First-principles data

Compound & Space group & System & Theory & Remark & Result & measured \\
\hline
lutetium scandate (LuScO3) & R-3, rhombohedral & - & HSE06 & - & computed smallest direct gap 6.38 eV & - \\
Sr2ScO5B & Ima2, orthorhombic & (011) surface plane & r²SCAN & - & surface energy γ 1.22 J/m^2 & - \\
K2ZnSiSe4 & I-42m & - & HSE06 & - & computed smallest direct gap 3.51 eV; computed SOC-corrected band gap 3.31 eV & - \\
La3KTe4 & R-3m, rhombohedral & - & r²SCAN & - & K_0 37 GPa & - \\
MoYN2 & Pnma, orthorhombic & (012) surface plane & r²SCAN & - & work function 3.66 eV & - \\
AlPt3Pd3MgNaSi3 & Cm, monoclinic & - & r²SCAN & - & total magnetic moment per atom 0.00 μB/atom & - \\
CaTeF6 & Fm-3m & (100) surface & r²SCAN & - & VBM depth below vacuum 7.45 eV & - \\
Pd7AgO12 & P2/m, monoclinic & - & r²SCAN & - & K_0 196 GPa & - \\
Cr3In2O12 & Ia-3d, cubic & - & HSE06 & - & computed band gap 3.67 eV & - \\
MoZn3N4 & I-42m, tetragonal & - & HSE06 & - & average volume per atom 12.2 Å3/atom & MoZn3N4 (Pmn21): volume = 12.33 Å³/atom (295 K, diffraction) \\
Cu4Y3Si4 & Pmmn, orthorhombic & - & r²SCAN & - & computed band gap 0.00 eV & - \\
NiSr2Si2 & C2/m, monoclinic & - & r²SCAN & - & average volume per atom 25.1 Å3/atom & - \\
Mg3WN4 & Pmn21 & - & HSE06 & - & formation energy per atom -0.88 eV atom⁻¹ & - \\
Hf2LuCsO6 & P-31m, trigonal & - & r²SCAN & - & K_0 53 GPa & - \\
VTiO4 & C2/m, monoclinic & - & r2SCAN+U & the magnetic order is undecided & maximum local magnetic moment 0.72 Bohr magnetons; magnetisation μ_0M 0.17 T; energy of the lowest non-ferromagnetic order relative to the ferromagnetic state 0.0 meV per magnetic atom & - \\
HgCa15O16 & Im-3m, cubic & - & r²SCAN & - & formation energy per atom -3.04 eV atom⁻¹ & - \\